Computed values

The (010) surface of In2ScAlN4 (Cm) (6.9 Å film) was studied in HSEsol, where its computed band gap Eg equals 2.21 eV.

Within MACE-MPA-0 (machine-learned potential), Zr2NiP (P21/m) is found to have an E_form of -1.01 eV/atom.

Within PBE+D3, the (100) face of AlGa₄PAs₄ (I4̄m2) (8.0 Å thick film) is found to have a surface energy σ of 0.84 J/m².

The (112̄0) face of wurtzite BP (4.7 Å thick film) was studied in PBE+D3(BJ) (remark: doubtful: it includes the strain energy of another functional's geometry), where its surface energy σ equals 2.18 J/m².

Pb₂SSe (R3̄m) was studied in DFT-PBEsol, where its lattice parameter a equals 4.241 Å and its length of lattice vector c equals 20.77 Å.

rock salt PbSe (Fm3̄m) was studied in DFT-PBE, where its volume equals 30.0 Å^3/atom. As measured, PbSe (Fm-3m) has a volume of 28.71 Å³/atom (diffraction).

The (001) face of KSbSe₂ (P2/c) (18.8 Å thick film) was studied in DFT-PBE, where its avg. NN distance rNN equals 2.762 Å, its z_max − z_min of the slab's atomic positions equals 15.93 Å and its shortest interatomic distance d_min equals 2.509 Å.

Within DFT-PBE, the (112̄0) face of InCuO₂ (R3m) (7.0 Å thick film) (remark: doubtful: the gap is so narrow that the bands may be crossed or inverted) is found to have a computed lowest direct bandgap of 0.062 eV.

Within SevenNet-0+D3(BJ) (machine-learned potential), a neutral O vacancy defect (next to 1 Ge) in Hf₂GeSiO₈ (I4̄) (24-site supercell, all Δμ = 0 relative to the elemental phases) is found to have a defect formation enthalpy ΔHf of 4.31 eV.

Within DFT-PBEsol, neutral Zr on the Hf site (site 2 of 2) in TiZrHf₂O₈ (P2) (simulation box of 36 atoms) is found to have an average outward breathing displacement of the defect's nearest neighbours of 0.016 Å and a greatest distance moved by any host atom of 0.025 Å.

Within PBE+D3(BJ), a nanosheet of TaAsCl (R3m) (thickness of 2 layers) is found to have a cleavage energy Ecl of 0.55 J/m².

Within DFT-PBEsol, the (101) face of Pb₄Pt (P4/nbm) (4.4 Å thick film) is found to have a density of states within about 0.2 eV of the Fermi energy of 0.531 states/eV per atom.